Simulation summary

With hybrid DFT (HSE06), we obtain for ordered Cd0.6Hg0.4Se (I-4m2, No. 119) a volume of 29.2 Å³/atom.

Calculations on Si4GeC3 (P-43m, No. 215) with HSE12s yield a density of states within about 0.4 eV of the Fermi level of 0.100 states/eV per atom and an energy of mixing from SiC and SiGe in the F-43m structure of 459.2 meV/atom.

With DFT (r2SCAN), we obtain for ZrNb3C4 (Pmmm, No. 47) a volume of 11.7 Å³/atom.

Calculations on AuCu4 (I4/m) with PET-OMat-S (machine-learned potential) yield a lowest optical phonon at the zone centre (negative if imaginary) of 112.3 cm⁻¹.

Calculations on P2SSe2 (Immm, No. 71) with DFT (PBEsol) yield an elastic Debye temperature of 380.3 K.

Calculations on FePd (I41/amd, No. 141) ((001) plane strained biaxially by -0.5%) with hybrid DFT (HSE06) yield a magnetic moment of 1.85 μB/atom. In experiments on unstrained Fe0.5Pd0.5 (alloy, Fm-3m), the saturation moment per atom is 1.604 μB.

Calculations on TlAsF6 (R-3, No. 148) ((11-20) plane strained biaxially by +1.5%) with GW (G0W0@PBEsol) yield a computed smallest direct gap of 8.888 eV.

Calculations on VZn (P21/m, No. 11) with PET-MAD-S 1.6 (machine-learned potential) yield a bulk modulus of 150 GPa.

Calculations on Sr3PN (Cm) with DFT (r2SCAN) yield a formation energy of -0.86 eV/atom.

With r2SCAN+D3(BJ), we obtain for Zn6HfO8 (Fm-3m) a static dielectric constant of 23.2.

With PBEsol0, we obtain for Cd2Zn4S3Te3 (P3m1) a computed band gap of 1.35 eV.

Calculations on MoAl (Pmma, No. 51) with DFT (r2SCAN) yield a formation energy of -0.14 eV/atom.

With PET-OMat-S (machine-learned potential), we obtain for pyrochlore Lu2Ti2O7 (Fd-3m, No. 227) a volume of 11.5 Å³/atom.

Calculations on Si (Cmcm) with MS-PBEl yield a volume of 14.9 Å³/atom. Measurements on Si (Fd-3m) find a volume of 20.02 Å³/atom (diffraction).

With DFT (r2SCAN), we obtain for NaLi3Cl4 (Imm2) a computed band gap of 5.94 eV.

With DFT (PBEsol), we obtain for InGaAl2P4 (I-4) a formation energy of -0.44 eV/atom.